Simulation summary

Q: What does DFT (PBE) give for CoP4 in Immm?
A: The formation energy from the elements is 0.1 eV/atom.

Q: What does DFT (PBEsol) give for CuAu-ordered InGaSb$_2$ in P$\bar{4}$m2?
A: The crystal density is 5.638 g/cc, the average nearest-neighbor distance ⟨d$_{NN}$⟩ is 2.706 Å, the a-axis lattice constant is 4.462 Å, the c-axis lattice parameter is 6.333 Å and the avg. NN distance at the Sb site (4 neighbors) is 2.737 Å.

Task: estimate the DFT-LDA result for hafnium titanate (HfTiO$_4$) in I$\bar{4}$m2 (+1.6% biaxial strain parallel to (001)) (remark: without LO-TO splitting).
Answer: highest optical phonon frequency at Γ 664 cm-1

Q: What does optB86b-vdW give for PtTe in P63/mmc (remark: doubtful: it includes the strain energy of another functional's geometry)?
A: The formation energy from the elements is -0.2 eV/atom.

Q: What does DFT (r2SCAN) give for ZrTiSe$_4$ in R$\bar{3}$m?
A: The V/N is 21 Å^3/atom.
Measurements on ZrTiSe4 (P2/m) find a volume of 23.13 Å³/atom (diffraction).

Q: What does PET-OMAD-S (machine-learned potential) give for MgZnO2 in Cmmm (+1.6% biaxial strain in the (001) plane) (remark: without LO-TO splitting)?
A: The highest optical phonon frequency at Γ is 574 cm-1.

Task: estimate the rSCAN result for SnSi$_5$ in P3m1 (remark: doubtful: the gap is so narrow that the bands may be inverted).
Answer: harmonic mean of the directional hole effective masses 0.193 m0

Q: What does PBE+D3(BJ) give for W$_2$MoReS$_8$ in Cm (-1% biaxial strain parallel to (100))?
A: The density of states N(E) averaged over approximately E$_F$ ± 0.4 eV is 0.226 states/eV per atom, the E$_{strain}$ is 2.816 meV/atom and the ⟨σ$_∥$⟩ (tension positive) is -2.476 GPa.

Task: estimate the DFT (PBE) result for WMoO$_6$ in Amm2 (+1% biaxial strain parallel to (001)).
Answer: E$_{strain}$ 2.383 meV/atom and ⟨σ$_∥$⟩ (tension positive) 2.646 GPa

Q: What does HSE06@PBE give for Ba$_2$STe in R$\bar{3}$m (-1.5% biaxial strain parallel to (0001))?
A: The computed band gap E$_g$ is 2.2 eV.

Task: estimate the DFT (PBE) result for Sn$_3$S$_2$Se in P$\bar{3}$m1 (applied [0001]–[1$\bar{1}$00] shear of +3.6%).
Answer: average nearest-neighbor distance ⟨d$_{NN}$⟩ 2.894 Å, shortest S–X distance (X in the first shell) 2.878 Å and largest S–ligand distance in the first coordination shell 2.961 Å

Task: estimate the DFT (r2SCAN) result for GeSi$_5$ in Cm ((001) in-plane biaxial strain of +2.4%, no out-of-plane cell relaxation).
Answer: average nearest-neighbor distance ⟨d$_{NN}$⟩ 2.392 Å, shortest Ge–X distance (X in the first shell) 2.427 Å and largest Ge–ligand distance in the first coordination shell 2.462 Å

Q: What does DFT (PBEsol) give for Ti$_2$Ag in I4/mmm (pressure: 1.5 GPa)?
A: The lowest zone-center optical phonon frequency (negative if imaginary) is 133.7 cm-1.

Task: estimate the rev-vdW-DF2 result for ZrTiTe$_4$ in P$\bar{3}$m1.
Answer: computed band gap E$_g$ 0.0 eV

Q: What does DFT-LDA give for a freestanding sheet of gallium selenide (GaSe) (biaxially strained in plane by -1%)?
A: The ionization energy is 6.1 eV.

Q: What does DFT-LDA give for ordered ZnIn0.5Ga0.5AlO4 in Pm (remark: doubtful: it includes the strain energy of another functional's geometry)?
A: The formation energy from the elements is -2.4 eV/atom.

Q: What does mBJ give for Pb$_2$B$_2$O$_5$ in P$\bar{1}$ (remark: doubtful)?
A: The harmonic mean of the directional hole effective masses is 2.977 m0.

Task: estimate the vdW-DF result for Ba$_8$Sb$_4$OH$_2$ in I4/mmm.
Answer: computed minimum direct band gap 0.915 eV

Q: What does DFT (PBE) give for TiZr$_3$O$_8$ in P$\bar{4}$m2?
A: The formation energy from the elements is -3.2 eV/atom.

Q: What does rev-vdW-DF2 give for Ga3B3N5As in P3m1?
A: The density of states N(E) averaged over approximately E$_F$ ± 0.4 eV is 0.127 states/eV per atom.

Task: estimate the DFT (PBEsol) result for SnZrO$_3$ in Pm$\bar{3}$m (lattice fixed to that of PbZrO$_3$).
Answer: computed band gap E$_g$ 1.7 eV

Task: estimate the DFT-LDA result for NdAlGe in I4$_1$md.
Answer: density of states N(E) averaged over approximately E$_F$ ± 0.2 eV 4.061 states/eV per atom, spin polarization near the Fermi level 91.84 % and largest on-site spin moment 3.082 Bohr magnetons
In experiments on it, the ordered moment is 3.03 μB (tetragonal LaPtSi type, for Nd, 1.5 K, single crystal neutron diffraction).

Task: estimate the MACE-MPA-0 (machine-learned potential) result for KScNb$_2$O$_6$ in P4/mmm (remark: without LO-TO splitting).
Answer: highest optical phonon frequency at Γ 707 cm-1

Q: What does DFT (PBE) give for AuSn$_8$Sb in C222 (pressure: 4 GPa) (remark: doubtful)?
A: The density of states N(E) averaged over approximately E$_F$ ± 0.2 eV is 0.525 states/eV per atom.

Task: estimate the PBE+SOC result for Cs$_2$InYBr$_6$ in Fm$\bar{3}$m (lattice fixed to that of Cs$_2$NaYBr$_6$).
Answer: lowest zone-center optical phonon frequency (negative if imaginary) -37.42 cm-1

Task: estimate the hybrid DFT (HSE06) result for Ga$_2$NI in P$\bar{6}$m2.
Answer: computed band gap E$_g$ 0.0 eV

Task: estimate the DFT (PBEsol) result for LaMn$_2$Ge$_2$ in I4/mmm (spins antiparallel between neighbouring (001) planes).
Answer: V/N 17 Å^3/atom

Task: estimate the DFT (PBE) result for CsCl-type iron rhodium.
Answer: V/N 14 Å^3/atom
Experiment gives it a volume of 13.41 Å³/atom (diffraction).

Task: estimate the PBE+D3(BJ) result for MgZn3S2Se2 in P3m1 (at 8 GPa).
Answer: V/N 20 Å^3/atom

Q: What does DFT (PBEsol) give for Sc6NiTe2 in P-62m (-1.6% uniaxial strain along [11-20])?
A: The density of states N(E) averaged over approximately E$_F$ ± 0.2 eV is 1.213 states/eV per atom, the E$_{strain}$ is 0.654 meV/atom and the uniaxial stress (tension positive) is -1.140 GPa.

Q: What does DFT (r2SCAN) give for Pt$_2$NiCu$_9$ in P4/mmm (remark: doubtful)?
A: The density of states N(E) averaged over approximately E$_F$ ± 0.4 eV is 0.437 states/eV per atom.

Task: estimate the DFT (PBE) result for RuNiAl$_2$ in P4/mmm ((001) in-plane biaxial strain of -3%, no out-of-plane cell relaxation).
Answer: computed band gap E$_g$ 0.0 eV